{"formula": "SrAl2Ge2", "sg": "Fmmm", "xc": "PET-MAD-S 1.6 (machine-learned potential)", "remark": "doubtful: it relaxed to a cell whose proportions differ from the given one's by over 8%", "cell volume per atom [Å3/atom]": 22.0}
{"formula": "ZnInGeAs3", "sg": "Cm", "xc": "PBEsol", "cell volume per atom [Å3/atom]": 24.2}
{"formula": "PtCu8", "sg": "I4/mmm", "xc": "PET-MAD-S 1.6 (machine-learned potential)", "cell volume per atom [Å3/atom]": 12.0}
{"formula": "LaPtO4", "sg": "P-1", "xc": "SevenNet-l3i5 (machine-learned potential)", "cell volume per atom [Å3/atom]": 14.6}
{"formula": "CdHgZn3S5", "sg": "Pm", "xc": "Stillinger-Weber (force field)", "cell volume per atom [Å3/atom]": 21.7}
{"formula": "CsHg2GaSe4", "sg": "I222", "xc": "SevenNet-0 (machine-learned potential)", "cell volume per atom [Å3/atom]": 35.3}
{"formula": "BaTiBi3", "sg": "P6_3/mmc", "xc": "PET-OMAD-S (machine-learned potential)", "cell volume per atom [Å3/atom]": 30.1}
{"formula": "MgGaAlSe2STe", "sg": "P1", "xc": "rev-vdW-DF2", "cell volume per atom [Å3/atom]": 26.2}
{"formula": "IrCu6", "sg": "P-1", "xc": "HSE06", "cell volume per atom [Å3/atom]": 12.3}
{"formula": "NaLiMnBr2Cl2", "sg": "Pm", "xc": "r2SCAN", "cell volume per atom [Å3/atom]": 24.0}
{"formula": "CuIn6Sb2", "sg": "P-62m", "xc": "MACE-MPA-0 (machine-learned potential)", "cell volume per atom [Å3/atom]": 26.3}
{"formula": "La2Ag3Ni", "sg": "Pmm2", "xc": "MACE-MPA-0 (machine-learned potential)", "cell volume per atom [Å3/atom]": 24.0}
{"formula": "Tl2HgSnTe4", "sg": "I-42m", "xc": "r2SCAN", "cell volume per atom [Å3/atom]": 33.9, "lab value": "volume = 31.54 Å³/atom (175 K, diffraction)"}
{"formula": "AuAg2In", "sg": "P-3m1", "xc": "r2SCAN+rVV10", "cell volume per atom [Å3/atom]": 18.5}
{"formula": "Mn2Hf2ZrS8", "sg": "C2", "xc": "HSE06", "cell volume per atom [Å3/atom]": 21.7}
{"formula": "LaAgF4", "sg": "P4/mmm", "xc": "HSE06", "cell volume per atom [Å3/atom]": 16.3}
{"formula": "full-Heusler ScPd2Pb", "xc": "r2SCAN-L", "cell volume per atom [Å3/atom]": 18.6}
{"formula": "Ba2Cu2PSb", "sg": "Amm2", "xc": "PET-MAD-S 1.6 (machine-learned potential)", "cell volume per atom [Å3/atom]": 26.4}
{"formula": "Mo6PtGa", "sg": "Pm-3", "xc": "r2SCAN", "cell volume per atom [Å3/atom]": 15.3}
{"formula": "HfTiAu10Zn8", "sg": "I4/mmm", "xc": "PBEsol", "cell volume per atom [Å3/atom]": 15.8}
{"formula": "HfTiSnSe2S4", "sg": "Cm", "xc": "rev-vdW-DF2", "cell volume per atom [Å3/atom]": 22.7}
{"formula": "AgGa2AsSeS", "sg": "C222_1", "xc": "PBEsol", "cell volume per atom [Å3/atom]": 22.7}
{"formula": "Fe2PdB2", "sg": "P4/mbm", "xc": "SevenNet-l3i5 (machine-learned potential)", "cell volume per atom [Å3/atom]": 9.9}
{"formula": "Cd2Hg2ZnSe2S3", "sg": "Cm", "xc": "MACE-MPA-0 (machine-learned potential)", "cell volume per atom [Å3/atom]": 26.7}
{"formula": "LaSF", "sg": "P4/nmm", "xc": "SevenNet-0 (machine-learned potential)", "cell volume per atom [Å3/atom]": 19.2, "lab value": "volume = 19.09 Å³/atom (diffraction)"}
{"formula": "TiPtSe4", "sg": "C2/m", "xc": "rVV10", "cell volume per atom [Å3/atom]": 22.4}
{"formula": "SbSeO", "sg": "C2", "xc": "rVV10", "cell volume per atom [Å3/atom]": 21.7}
{"formula": "BaCaRu2O6", "sg": "Pmn21", "xc": "SevenNet-0 (machine-learned potential)", "cell volume per atom [Å3/atom]": 12.7}
{"formula": "Zr8PdPt7Sn2Ge2Si4", "sg": "Cm", "xc": "r2SCAN", "cell volume per atom [Å3/atom]": 19.8}
{"formula": "Sn3PtS8", "sg": "R-3m", "xc": "r2SCAN+D3(BJ)", "cell volume per atom [Å3/atom]": 22.3}
{"formula": "NaNi2In2", "sg": "P-1", "xc": "HSE06", "cell volume per atom [Å3/atom]": 19.9}
{"formula": "demicheleite-(Cl) (BiSCl)", "xc": "PET-OMat-S+D3(BJ) (machine-learned potential)", "cell volume per atom [Å3/atom]": 25.3, "lab value": "volume = 25.33 Å³/atom (diffraction)"}